| formula | symmetry | case | method | remark | result | expt. |
|---|---|---|---|---|---|---|
| RbAu2As | Cmcm | - | PET-MAD-S 1.6+D3(BJ) (machine-learned potential) | - | bulk modulus K 26 GPa | - |
| Au2AlGaSe4 | I222 | on the lattice of Au2AlGaS4 | r2SCAN+D3(BJ) | - | mean nearest-neighbour distance 2.400 Å; average of the 3 shortest interatomic distances from the Se site 2.406 Å | - |
| Sr2TiPbO6 | R3 | on the lattice of Sr2ZrPbO6 | CAM-B3LYP | - | calculated energy gap 5.8 eV | - |
| 2H β-GaSe | - | -0.5% uniaxial strain along [0001] | SevenNet-0+D3(BJ) (machine-learned potential) | - | volume 25 Å³ per atom | unstrained GaSe (P63/mmc): volume 24.13 Å³/atom (diffraction) |
| ordered Cd$_{0.6}$Mg$_{0.4}$Te | R3m | - | r²SCAN | - | volume 35 Å³ per atom | - |
| C$_3$Sr$_2$ | Pnnm | - | HSE | - | density 3.465 g/cm3; mean nearest-neighbour distance 1.861 Å; unit-cell parameter a 5.802 Å; b 7.305 Å; c-axis lattice parameter 4.778 Å; average of the 5 shortest interatomic distances from the Sr site 2.715 Å | - |
| wurtzite CdS | P6$_3$mc | -2% biaxial strain in the (10-10) plane | GGA-PBEsol | - | c-axis lattice parameter 6.586 Å; density 4.920 g/cm3; mean nearest-neighbour distance 2.511 Å; shortest Cd–X distance (X in the first shell) 2.511 Å; distance from cadmium to the furthest atom in its first coordination sphere 2.516 Å; (10$\bar{1}$0) out-of-plane strain 2.300 % | unstrained CdS (P63mc): density 4.82 g/cm³ (300 K); unstrained CdS (wurtzite, P63mc): a = 4.16, c = 6.756 Å |
| Cd3HfRh8 | P3m1 | - | HSE | doubtful: it includes the strain energy of another functional's geometry | formation energy per atom -0.3 eV per atom | - |
| Ag$_2$Cu$_3$Sn | Amm2 | - | GGA-PBEsol | - | volume 15 Å³ per atom | - |
| Br$_5$Li$_2$Ni | Cm | +1.6% biaxial strain in the (010) plane | GGA-PBEsol | - | maximum atom-resolved spin moment 0.308 μB; energy relative to the unstrained structure 0.781 meV per atom; average in-plane stress (tensile positive) 0.351 GPa | - |
| Se$_2$Sn | R$\bar{3}$m | - | rev-vdW-DF2 | - | volume 27 Å³ per atom | Se2Sn (P-3m1): volume 25.73 Å³/atom (diffraction) |
| KRhF6 | R-3 | +2% biaxial strain in the (10-10) plane | TM | - | magnetization M 0.2 μ_B/atom | - |
| CsPbBr3 | P4/mbm | -1% uniaxial strain along [100] | HSE | - | volume 41 Å³ per atom | unstrained CsPbBr3 (Pnma): volume 39.83 Å³/atom (diffraction) |
| BiO$_3$V | R3c | - | PET-OMat-S (machine-learned potential) | without LO-TO splitting | maximum zone-center phonon frequency (no LO-TO splitting) 637 cm^-1 | - |
| Ag$_2$SeTe$_2$ | C2/m | - | AM05 | doubtful: it includes the strain energy of another functional's geometry | formation energy per atom 0.0 eV per atom | - |
| BaCo2Ge | P63/mmc | - | PBEsol+DMFT | - | maximum PM-phase persistent d-shell moment 0.543 μB; largest instantaneous d-shell magnetic moment 1.446 μB; effective mass enhancement 1.903 | - |